We ran GGA-PBE on Al<sub>2</sub>CuNi [R3m, No. 160] and found that its volume is 13.6 A^3/atom.

We ran GGA-PBE on alpha-Ga<sub>2</sub>O<sub>3</sub> ((0001) in-plane biaxial strain of -0.5%) and found that its cell parameter a is 5.040 angstrom, its c-axis length is 13.69 angstrom, its ρ is 6.199 g/cc, its nearest-neighbor distance averaged over all atoms is 1.949 angstrom, its distance from oxygen to the closest atom in its first coordination shell is 1.949 angstrom and its maximum distance from O to its first-shell neighbors is 2.104 angstrom. In the lab, unstrained Ga2O3 (α (corundum type), R-3c) shows a = 4.979, c = 13.429 Å (297 K, X-ray diffraction). In the lab, unstrained Ga2O3 (α (corundum), R-3c) shows a density of 6.4762 g/cm³ (297 K, X-ray density).

We ran PET-OMat-S (machine-learned potential) on CoSi [Fm-3m, No. 225] and found that its volume is 12.7 A^3/atom.

When Ag2CuSn [Pmn21] (+1.6% biaxial strain in the (100) plane, other dimensions held) is calculated with GGA-PBEsol, the nearest-neighbor distance averaged over all atoms is 2.829 angstrom, the distance from copper to the closest atom in its first coordination shell is 2.827 angstrom and the maximum distance from Cu to its first-shell neighbors is 2.993 angstrom.

We ran GGA-PBE on TiZrSi<sub>2</sub> [P2<sub>1</sub>/m, No. 11] ((100) in-plane biaxial strain of -1%) and found that its calculated E<sub>g</sub> is 0.00 eV.

We ran LAK on SnBi<sub>2</sub>Au<sub>3</sub> [C2/m, No. 12] (remark: doubtful) and found that its density of states within about 0.2 eV of the Fermi energy is 0.354 states/eV per atom.

We ran GGA-PBE on PbTiO2Te [I4mm] (at 5 GPa) and found that its volume is 17.3 A^3/atom.

When CoRh<sub>6</sub>Mn<sub>5</sub>C<sub>3</sub> [Pmma, No. 51] is calculated with GGA-PBE, the cell parameter a is 10.54 angstrom, the unit-cell parameter b is 2.785 angstrom and the c-axis length is 12.55 angstrom.

When WSSe [P-6m2, No. 187] ((0001) in-plane biaxial strain of +1%) is calculated with DFT-LDA, the hole effective mass m<sub>h</sub>* harmonically averaged over directions is 0.675 m_0.

We ran DFT-LDA on a two-dimensional crystal of GaBiSe<sub>2</sub>Te (at the lattice parameters of BiSbSe<sub>2</sub>Te) (remark: doubtful) and found that its IP is 6.16 eV.

When RbCsGe<sub>2</sub>I<sub>6</sub> [P4/mmm, No. 123] is calculated with PET-OMat-S+D3(BJ) (machine-learned potential) (remark: without LO-TO splitting), the maximum zone-center phonon frequency (no LO-TO splitting) is 126 1/cm.

When BiCuS<sub>2</sub> [R3m, No. 160] is calculated with AM05, the volume is 23.2 A^3/atom. As measured, BiCuS2 (Pnma) has a volume of 21.85 Å³/atom (diffraction).